Simulation summary

| formula | symmetry | system | theory | result | experiment |
|---|---|---|---|---|---|
| RbCa2InCl6 | P21/m | - | the Bethe-Salpeter equation (on r2SCAN's bands) | binding energy of the lowest singlet exciton by the Bethe-Salpeter equation 0.999 eV; splitting between the lowest singlet and triplet excitons 1348.7 meV | - |
| HgTi$_2$Si$_2$N$_5$ | R$\bar{3}$m | - | r2SCAN+rVV10 | width of the hyperbolic range of photon energy 1.25 eV; chroma C* 28; lightness L* 66; redness a* 3; yellowness b* 28; least plasma energy over polarisations 0.18 eV | - |
| SbSeBr | Pnma | - | r2SCAN+D4 | theoretical Kane energy of the transition across the least direct gap 0.20 eV | - |
| YBiO2Br2 | R3m | - | DFT-r2SCAN | theoretical least direct gap 3.62 eV | - |
| LaRu2Ga2H | P4/mmm | - | DFT-PBEsol | coherence length without defects 21 nm; product of λ and the phonons' mean square energy 344 meV²; spread of the superconducting gap over the Fermi surface 177 %; London penetration depth without defects 72 nm; logarithmic mean energy of the phonons that couple 9.3 meV; depairing current density without defects 94 MA/cm² | - |
| Pb$_2$FeVO$_6$ | Amm2 | - | r2SCAN+U | largest atomic moment 3.89 μB; magnetisation 0.00 T; lead of parallel spins over the best other order -139.1 meV per magnetic atom | - |
| WAlB | Cmcm | - | a learned potential, harmonic, on a structure that the potential relaxed and DFT didn't | lowest optical phonon at Γ (negative if imaginary) by a learned potential 130 cm⁻¹; highest phonon at Γ without the LO shift by a learned potential 748 cm⁻¹; lowest phonon among the waves that double the cell (negative if imaginary) by a learned potential 88 cm⁻¹; most imaginary phonon (negative, or 0 if there is none) by a learned potential 0 cm⁻¹; top of the phonon spectrum by a learned potential 778 cm⁻¹; mean phonon frequency by a learned potential 350 cm⁻¹ | - |
| PbFCl-type CaHCl | P4/nmm | - | r2SCAN+rVV10 | highest vibration at Γ, without the longitudinal shift 1055 cm⁻¹; frequency of the strongest Raman line 168 cm⁻¹; scattering efficiency of the strongest Raman line above 50 cm⁻¹ 53.9 10⁻⁹ per cm and steradian; scattering efficiency of all the Raman lines above 50 cm⁻¹, longitudinal ones aside 128.4 10⁻⁹ per cm and steradian; share of the strongest Raman line in the area of all above 50 cm⁻¹, longitudinal ones aside 42 % | - |
| LiAsTe$_2$ | R$\bar{3}$m | - | DFT-r2SCAN | formation energy -0.4 eV/atom | - |
| TlCu2Te2 | I4/mmm | - | DFT-r2SCAN | ratio of the second-greatest to the greatest of the three principal plasma energies 1 | - |
| K2Na(BF4)3 | P-3c1 | - | r2SCAN+rVV10 | volume 14 Å³/atom | - |
| SrNi$_2$GeSi | I4mm | - | DFT-PBEsol | phonon-limited resistivity at 300 K 26 μΩ cm | - |
| Ba$_2$BiAs$_2$ | Immm | - | PBE+D3 | net magnetic moment 0.0 μB/atom | - |
| VS$_3$ | Ama2 | - | DFT-r2SCAN | volume 26 Å³/atom | - |
| AgGdTe2 | P3m1 | - | DFT-r2SCAN | volume 32 Å³/atom | - |
| Cs$_2$S$_2$O$_6$ | P6$_3$mc | - | DFT-HSE06 | theoretical least direct gap 7.05 eV | - |
| Ti$_3$As | Pm$\bar{3}$n | wavelength: 800, thickness: 10 | DFT-PBEsol | least plasma energy over polarisations 4.10 eV; width of the hyperbolic range of photon energy 0.00 eV | - |
| RuBe$_2$Al | Fm$\bar{3}$m | - | DFT-PBEsol | volume 11 Å³/atom | - |
| famatinite-type Cu$_3$AsSe$_4$ | - | - | isotropic Eliashberg theory in PBEsol | superconducting temperature by isotropic Eliashberg theory 0.0 K | - |
| RbAg$_2$VS$_4$ | Ama2 | - | r2SCAN+rVV10 | net magnetic moment 0.0 μB/atom | - |
| K4BeSb2 | R-3m | - | r2SCAN+rVV10, at 300 K with vibrations | volume at 300 K with vibrations by r2SCAN 40.66 Å³ per atom | - |
| Cu3AsS4 | Pmn21 | - | DFT-HSE06 | theoretical band gap 1.0 eV | band gap = 1.24 eV |
| LuYCBr$_2$ | P3m1 | temperature: 300, bands: hse06, carriers: electrons, doping: 19 | r2SCAN's bands fitted to HSE06's (with spin-orbit coupling) | band gap of the bands used, in HSE06 with spin-orbit coupling 1.47 eV | - |
| Sc$_5$Zr$_3$In$_4$N$_4$ | P3m1 | - | DFT-PBEsol | density 6.24 g/cm³; states at Fermi level 0.35 per eV per atom | - |
| Tl3SbS3 | R3m | - | r2SCAN+rVV10 | mean electron effective mass 0.51 m_e | electron mass = 0.12 m_e (10 K, from exciton line shapes in wavelength-modulated reflection) |
| CsNa$_2$PS$_4$ | I$\bar{4}$2m | - | G0W0@r2SCAN | theoretical excess of the least direct gap over the band gap by G0W0, before the exciton 0.00 eV | - |
| Li$_3$BaCd$_2$P$_3$ | R3m | - | r2SCAN+rVV10 | theoretical band gap 1.1 eV | - |
| bulk Janus 2H-MoSeS | - | temperature: 300, bands: hse06, carriers: holes, doping: 19 | AMSET (r2SCAN's bands fitted to HSE06's, with spin-orbit coupling) | rate at which polar phonons scatter holes in the pure crystal at 300 K 1.8 per ps; Seebeck coefficient with 10¹⁹ holes per cm³ at 300 K by AMSET 312 μV/K | - |
| BaC$_4$O$_4$ | I$\bar{4}$m2 | - | HSE06, on the structure from r2SCAN | electronic permittivity in HSE06 2.73 | - |
| Ag$_2$HgSiSe$_4$ | Pc | - | r2SCAN+rVV10 | density 6.24 g/cm³; energy above competing phases 14 meV/atom; cohesive energy 3.14 eV/atom | - |
| AuZrTe5 | Cmcm | - | r2SCAN+rVV10 | formation energy -0.5 eV/atom | - |
| MgGa$_2$Br$_8$ | P$\bar{1}$ | - | r2SCAN+rVV10 | volume 30 Å³/atom | - |